* Rb$_{3}$GaF$_{6}$ in No. 2, Co$_{\mathrm{Ga}}$ center, substitution level 1/4: DD-r2SCANH (remark: doubtful) theoretical largest spacing between adjacent energy levels near the Fermi level 9.593 eV
* wurtzite GaAs: DFT-r2SCAN volume per atom 23 Å³ per atom; vs experiment: GaAs (F-43m): volume = 22.59 Å³/atom (diffraction)
* LiLuTe$_{2}$ in No. 166, (11-20)-oriented surface, thickness t = 18.9 Å: DFT-HSE06 surface energy γ 0.6 J/m2
* Hf$_{4}$GeC$_{2}$Bi in No. 187, Sb$_{\mathrm{Ge}}$ center, substitution level 1/4: DFT-PBEsol density of states N(E) averaged over approximately E$_{F}$ ± 0.4 eV 0.409 states/eV per atom
* Sr$_{3}$MgIn in No. 63, (010)-oriented surface, thickness t = 11.0 Å: DFT-PBEsol density of states N(E) averaged over approximately E$_{F}$ ± 0.2 eV 0.766 states/eV per atom
* CuAl$_{2}$Se$_{4}$ in No. 111, Sb$_{\mathrm{Se}}$ center, substitution level 1/16: r2SCAN+SOC (remark: doubtful: it includes the strain energy of another functional's geometry) substitution energy E$_{sub}$ 1.5 eV
* Hg$_{3}$Mg$_{6}$SeS$_{5}$Te$_{3}$ in No. 157: PET-OMat-S (machine-learned potential) aggregate shear-wave velocity V$_{S}$ 1.850 km/s, Debye temperature (elastic) 204.0 K
* Ag$_{2}$Ga$_{2}$TeSe$_{3}$ in No. 1: PET-OMat-S (machine-learned potential) G$_{H}$ 12.26 GPa, VRH Young's modulus 32.09 GPa, ω$_{max}$(Γ) of the simulation cell 250.5 cm^-1, ν (Hill average) 0.308, polycrystalline P-wave velocity 2.839 km/s, aggregate shear-wave velocity V$_{S}$ 1.495 km/s
* Fe$_{3}$Al$_{2}$Si$_{3}$ in No. 2, Pd$_{\mathrm{Fe}}$ center (8-fold site), substitution level 1/12: r2SCAN+rVV10 substitution energy E$_{sub}$ 0.5 eV
* GeSiC in No. 8, neutral V$_{\mathrm{Si}}$ center (next to 1 C), calculated in a cell of 36 atoms: DFT-PBEsol density of states N(E) averaged over approximately E$_{F}$ ± 0.4 eV 0.149 states/eV per atom
* Fe$_{5}$Rh in No. 12, (100)-oriented surface, thickness t = 4.3 Å: DFT-r2SCAN surface energy γ 2.6 J/m2
* TaTi$_{2}$O$_{6}$ in No. 136, (001)-oriented surface, thickness t = 8.9 Å: PBEsol+SOC maximum local spin moment 0.522 μ_B, magnitude of the largest atomic orbital magnetic moment 0.010 μ_B